Simulation summary

Calculations on Al4P3As (space group P-4m2) with DFT (PBEsol) (remark: without LO-TO splitting) yield a highest optical phonon frequency at Γ of 456 cm⁻¹.

Calculations on WRu2Al (space group Fm-3m) with MACE-MPA-0 (machine-learned potential) (remark: without LO-TO splitting) yield a highest optical phonon frequency at Γ of 303 cm⁻¹.

With DFT (PBEsol), we obtain for tetragonal YC2 (space group I4/mmm) (remark: without LO-TO splitting) a highest optical phonon frequency at Γ of 1647 cm⁻¹.

Calculations on Ta2WN3 (space group P-62m) with DFT (PBEsol) (remark: without LO-TO splitting) yield a highest optical phonon frequency at Γ of 675 cm⁻¹.

Experimentally, BN (zinc blende, F-43m) at ambient pressure has a highest zone-centre phonon of 1055 cm⁻¹ (UV Raman). Calculations on c-boron nitride (at 20 GPa) with PET-OMAD-S (machine-learned potential) (remark: without LO-TO splitting) yield a highest optical phonon frequency at Γ of 1093 cm⁻¹.

As measured, SiO2 (P42/mnm) has a highest zone-centre phonon of 966.2 cm⁻¹ (Raman). With DFT (PBEsol), we obtain for β-cristobalite silica (space group I-42d) (remark: without LO-TO splitting) a highest optical phonon frequency at Γ of 1110 cm⁻¹.

Experiment gives unstrained CaF2 (fluorite, Fm-3m) a highest zone-centre phonon of 323 cm⁻¹ (single crystal, 300 K, Raman spectroscopy). Calculations on cubic calcium fluoride (-1% biaxial strain in the (001) plane) with DFT (PBEsol) (remark: without LO-TO splitting) yield a highest optical phonon frequency at Γ of 332 cm⁻¹.

As measured, Li2O (Fm-3m) has a highest zone-centre phonon of 520 cm⁻¹ (antifluorite, powder, Raman spectroscopy). Calculations on Li2O (space group Fm-3m) with DFT (PBEsol) (remark: without LO-TO splitting) yield a highest optical phonon frequency at Γ of 539 cm⁻¹.